DFT results

At the Stillinger-Weber (force field) level, Zn₃SeTe₂ [C222] (under biaxial strain of +1.5% in the (001) plane) (remark: doubtful: it relaxed to a cell whose proportions differ from the given one's by over 8%) shows an atomic volume of 25 A^3/atom.
According to DFT (r2SCAN), Pt6Pd5Si [Cmmm] (on the lattice of Pt6Ni5Si) has an electronic DOS in a window of about ±0.4 eV centered on the Fermi energy of 0.900 states/eV per atom.
According to hybrid DFT (HSE06), Co2Pt7 [P-31m] has an electronic DOS in a window of about ±0.2 eV centered on the Fermi energy of 0.450 states/eV per atom, an electron spin polarization in an energy window around E_F of -24.30 % and a largest local magnetic moment (spin contribution) of 2.471 Bohr magnetons.
According to MACE-MPA-0 (machine-learned potential), PtCoMnMg [P4̄2m] has a K_0 of 144 GPa.
At the DFT (PBEsol) level, Mn2Ga2Si [P-3m1] shows a lattice parameter along the a axis of 3.998 angstrom, a c of 4.981 angstrom, a theoretical density of 6.682 g/cm^3, a mean nearest-neighbour (NN) spacing of 2.407 angstrom, a shortest bond length from Si to its first coordination sphere of 2.375 angstrom and a maximum first-shell bond length around silicon of 2.375 angstrom.
According to DFT (r2SCAN), ZnSnPbS₃ [I4mm] has a formation enthalpy of -0.6 eV/atom.
At the DFT (r2SCAN) level, Pt3Pd2In [Fddd] shows a maximum first-shell bond length around indium of 2.859 angstrom.
According to DFT (r2SCAN), VAuS₂ [R3̄m] (at 5 GPa) has an atomic volume of 16 A^3/atom. Measurements on VAuS2 (P63/mmc) at ambient pressure find a volume of 16.49 Å³/atom (diffraction).
At the r2SCAN0 level, Cu₄RbFr₃ [Pmmm] (under biaxial strain of -0.5% in the (001) plane) shows an atomic volume of 42 A^3/atom.
According to DFT (r2SCAN), Ru [Fm-3m] has an electronic DOS in a window of about ±0.2 eV centered on the Fermi energy of 1.033 states/eV per atom, an average electron speed at the Fermi level of 7.082 10⁵ m/s, a Voigt–Reuss–Hill shear modulus of 201.6 GPa, a Hill-averaged Young's modulus of 503.5 GPa, a C11 of 510.9 GPa and a C12 of 246.1 GPa. In experiments on Ru (P63/mmc), the shear modulus is 172 GPa. In experiments on Ru (hcp, P63/mmc), the Young's modulus is 422 GPa.
According to rVV10, AgAuBi8 [C222] (remark: doubtful) has an electronic DOS in a window of about ±0.2 eV centered on the Fermi energy of 0.393 states/eV per atom.
According to hybrid DFT (HSE06), Zn₂Mg₂BeSeTe₄ [Cm] has a computed E_gap of 2.3 eV.